First-principles data

| crystal | symmetry | system | method | remark | result | measured |
|---|---|---|---|---|---|---|
| NbCo2Ni | P4/mmm | - | LDA | - | mean density of states in a window of roughly ±0.2 eV centred on EF 0.826 states/eV per atom; ⟨vF⟩ 2.190 10⁵ m/s; spin polarization around the Fermi energy -35.83 %; largest local spin magnetic moment μ_spin 0.340 μB | - |
| Hf₄RhIn | P4/mmm | under biaxial strain of +1.2% in the (001) plane | r²SCAN | - | a-axis length 3.291 Å; lattice parameter c 11.35 Å; theoretical density 12.59 g/cm^3; ⟨dNN⟩ 2.959 Å; shortest bond length from Hf to its first coordination sphere 2.838 Å; first-shell Hf bond distance (max.) 3.291 Å | - |
| YCu₂Si | P6₃/mmc | - | HSE | - | volume 17 Å^3/atom | - |
| AgZn₃InS₅ | P1 | - | MACE-MPA-0 (machine-learned potential) | - | ΔHf -0.7 eV per atom | - |
| YbNi₄Cd | F4̄3m | under biaxial strain of -3% in the (111) plane | rev-vdW-DF2 | - | mean density of states in a window of roughly ±0.2 eV centred on EF 1.144 states/eV per atom; strain energy Es 21.06 meV per atom; direction-averaged in-plane stress σip (positive for tension) -8.546 GPa | - |
| LaZnSi | I4₁md | - | GGA-PBEsol | without LO-TO splitting | highest Γ-point phonon frequency 319 cm⁻¹ | - |
| VTaGe₄ | C2/m | under 5 GPa | LDA (VWN) | - | computed energy gap 0.0 eV | - |
| lanthanum hafnium oxide | C2/m | - | vdW-DF3-opt2 | doubtful | hole effective mass (harmonic mean over directions) 1.820 m₀ | - |
| Ba2CaRuO6 | I4/m | - | r²SCAN | not the ground state; doubtful | lowest optical phonon frequency at Γ (imaginary shown as negative) 12.42 cm⁻¹ | - |
| lithium peroxide | P4₂/mnm | under biaxial strain of -1% in the (001) plane | HSE | - | computed energy gap 5.5 eV | unstrained LiO (P63/mmc): optical gap = 3.0 eV (powder, 295 K, UV/Vis diffuse reflectance) |
| VClBr3 | Pmn21 | - | r²SCAN+D3(BJ) | - | a-axis length 7.795 Å; b 6.550 Å; lattice parameter c 6.387 Å; theoretical density 3.321 g/cm^3; ⟨dNN⟩ 2.224 Å; shortest bond length from V to its first coordination sphere 2.138 Å | - |
| Ga₄BSb₅ | Imm2 | - | GGA-PBEsol | without LO-TO splitting | highest Γ-point phonon frequency 529 cm⁻¹ | - |
| SrGeSSe | P4/mmm | - | GGA-PBEsol | doubtful | ⟨ε∞⟩ 17.75; isotropically averaged refractive index n(λ → ∞) 4.213 | - |
| ScSb3Se4TeS | Pm | - | rVV10 | - | volume 28 Å^3/atom | - |
| CuAl3P2Se2 | P-4m2 | - | PET-OMat-S+D3(BJ) (machine-learned potential) | - | volume 21 Å^3/atom | - |
| SrH₄O₂Br₂ | C2/m | - | HSE | - | ΔHf -1.5 eV per atom | SrH4O2Br2 (phase not stated): formation enthalpy = -1330 kJ/mol (single crystal) |
| Be₄Si₃CN₈ | C2 | - | GGA-PBEsol | - | ΔHf -1.0 eV per atom | - |
| CaPt₃B | P4mm | - | r²SCAN+rVV10 | doubtful: it includes the strain energy of another functional's geometry | ΔHf -0.8 eV per atom | - |
| Fe3Ni4Ge | P4/mmm | at 8 GPa | SevenNet-l3i5 (machine-learned potential) | without LO-TO splitting | highest Γ-point phonon frequency 253 cm⁻¹ | - |
| Sr2MnTeO6 | Fm-3m | - | r²SCAN | not the ground state | Γ-point frequency of the computational cell's topmost phonon branch 710.8 cm⁻¹; largest local spin magnetic moment μ_spin 4.277 μB | - |
| YInSe2 | R-3m | - | GGA-PBEsol | - | volume 27 Å^3/atom | - |
| KCaScF₆ | P6̄ | - | GGA-PBEsol | - | theoretical density 3.632 g/cm^3; ⟨dNN⟩ 2.235 Å; a-axis length 6.127 Å; lattice parameter c 3.349 Å; mean distance d_avg of the 6 nearest atoms from the K site 2.621 Å | - |
| KBaHgAs | F4̄3m | - | r²SCAN | without LO-TO splitting | highest Γ-point phonon frequency 129 cm⁻¹ | - |
| CaCd₂Zn₂Te₅ | R3m | uniaxial [0001] strain of +1.5% | r²SCAN | - | volume 34 Å^3/atom | - |